At the DFT (PBE) level, CdHfO3 (cadmium hafnate) (space group R32) shows an average volume per atom of 13.5 Å3/atom. According to PBE+D3(BJ), Br_Se (site 1 of 3) in PdTeSe (space group P3m1) (1 in 12) has a density of states within about 0.4 eV of the Fermi energy of 0.479 states/eV per atom. At the DFT (PBE) level, GaAl2P3 (space group Cm) shows an a of 20.18 angstrom, a unit-cell edge length b of 3.889 angstrom, a c of 6.388 angstrom and a lattice angle β of the conventional cell of 90.01 degrees. As measured, Bi2Pd (C2/m) has a volume of 24.95 Å³/atom (diffraction). At the DFT (PBE) level, α-Bi2Pd (space group C2/m) shows an average volume per atom of 26.1 Å3/atom. Measurements on SnSe2 (P-3m1) find an electron mass of 0.4 m_e (trigonal). At the DFT (r2SCAN) level, 1T-stannic selenide (space group P-3m1) shows a m_e* of 0.27 mₑ. According to DFT (PBE), a neutral Sn vacancy (site 2 of 2) in PbSn3O8 (space group Cmmm) (24-atom cell) has a net spin magnetisation per cell of 4 μB and a largest on-site spin moment of 0.647 μB. According to PBE+D3(BJ), a sheet of Hf3ZrSe8 (space group C2/m) (1 layer) has an energy of cleavage of 0.44 J/m^2. At the AM05 level, rock-salt scandium monophosphide shows a density of states within about 0.2 eV of the Fermi energy of 0.132 states/eV per atom. At the DFT-LDA level, a (010) slab of TiSi (titanium monosilicide) (space group Cmmm) (10.5 Å film) (remark: doubtful: it includes the strain energy of another functional's geometry) shows an E_surf of 1.52 J/m^2. At the PET-OMAD-S (machine-learned potential) level, Ru2CuAg (space group P2/m) shows an average volume per atom of 13.7 Å3/atom. According to DFT (PBEsol), neutral Va_Al in B2 AlRh (32-atom cell) has a density of states within about 0.4 eV of the Fermi energy of 0.187 states/eV per atom. According to PBEsol+D3(BJ), a (11-20) slab of HgGeNAs (space group P3m1) (3.9 Å film) has an electron affinity χ of 3.58 eV. According to DFT (PBEsol), ordered Sn0.25Ge0.625Si0.125 (space group P3m1) has a density of states within about 0.4 eV of the Fermi energy of 0.128 states/eV per atom. At the DFT (PBEsol) level, HfZrTiN3 (space group I4mm) shows an a of 3.140 angstrom and a c of 13.32 angstrom. According to DFT (PBE), a (11-20) slab of Cr3TaCN3 (space group P3m1) (5.5 Å film) (remark: doubtful) has a work function of 3.94 eV. At the rSCAN level, a (110) slab of γ-lithium metaborate (8.9 Å film) shows an IP of 6.92 eV. According to DFT (PBEsol), C_N (site 5 of 6) in ordered Sc0.5In0.5N (space group Pmm2) (8.33% C) (remark: doubtful: the moment doesn't fit the electron count, so bands are partly filled on this k-mesh) has a net spin magnetisation per cell of 0.687 μB and a largest on-site spin moment of 0.113 μB. At the DFT (r2SCAN) level, As_O (site 4 of 4) in ordered Mg0.875Zn0.125O (space group P2/m) (1 in 16) shows an a of 5.256 angstrom, a unit-cell edge length b of 3.045 angstrom, a c of 10.21 angstrom, an average distance from the dopant site to its 6 nearest neighbors of 2.356 angstrom and a volumetric strain based on volume per atom of 8.076 %. At the PBEsol+D3 level, a (100) slab of ordered Ga0.5Al0.5P (space group P-4m2) (9.7 Å film) (remark: doubtful: it includes the strain energy of another functional's geometry) shows an E_surf of 1.10 J/m^2. When InN (P63mc) is measured, the volume is 15.39 Å³/atom (diffraction). According to DFT (PBEsol), B1 indium mononitride has an average volume per atom of 12.6 Å3/atom. According to DFT (PBEsol), neutral W_Nb in Nb3WC4 (space group Pm-3m) (32-atom cell) has an average displacement of first-nearest-neighbor atoms away from the defect site of -0.022 angstrom and a greatest distance moved by any host atom of 0.026 angstrom. At the RPBE level, the (10-10) surface of AlIn2Ga3As6 (space group P31m) (6.1 Å film) (remark: doubtful: it includes the strain energy of another functional's geometry) shows an E_surf of 0.38 J/m^2. According to HSEsol, I_S (site 1 of 2) in Cd3SSeTe (space group P3m1) (25% I) (remark: doubtful: the moment doesn't fit the electron count, so bands are partly filled on this k-mesh) has a calculated highest occupied to lowest unoccupied eigenvalue gap of 0.000 eV, a net spin magnetisation per cell of 0.556 μB and a largest on-site spin moment of 0.137 μB. At the hybrid DFT (HSE06) level, In_Cd in CdTe (cadmium(II) telluride) (1 in 16) (remark: doubtful) shows a net spin magnetisation per cell of 0.997 μB. At the PW91 level, Ti2IrPtSi4 (space group Pm) (under +1.5% of biaxial strain in the (100) plane (on the ordered crystal's own axes)) shows a density of states within about 0.4 eV of the Fermi energy of 0.478 states/eV per atom. At the DFT (PBEsol) level, a (010) slab of MoP2 (molybdenum diphosphide) (space group Cmc21) (22.3 Å film) shows a density of states within about 0.2 eV of the Fermi energy of 0.220 states/eV per atom. At the LAK level, V5B2Pb (space group I4/mcm) (remark: doubtful: it includes the strain energy of another functional's geometry) shows a formation energy of -0.20 eV atom⁻¹. According to MACE-MPA-0+D3(BJ) (machine-learned potential), ZnCdP2O7 (space group C2) has a bulk modulus K of 119 GPa. At the hybrid DFT (HSE06) level, the (110) surface of zinc-blende ScN (space group F-43m) (10.3 Å film) shows an IP of 4.18 eV. According to DFT (PBE), BaSrHf2O6 (space group Cmmm) has a calculated max. energy gap near E_F of 3.627 eV and a calculated highest occupied to lowest unoccupied eigenvalue gap of 3.627 eV. At the DFT (PBEsol) level, Cd5HgS6 (space group P3m1) shows an a of 4.130 angstrom and a c of 20.16 angstrom. At the PET-OMat-S (machine-learned potential) level, a (001) slab of B20 nickel monosilicide (6.7 Å film) shows an E_surf of 0.89 J/m^2.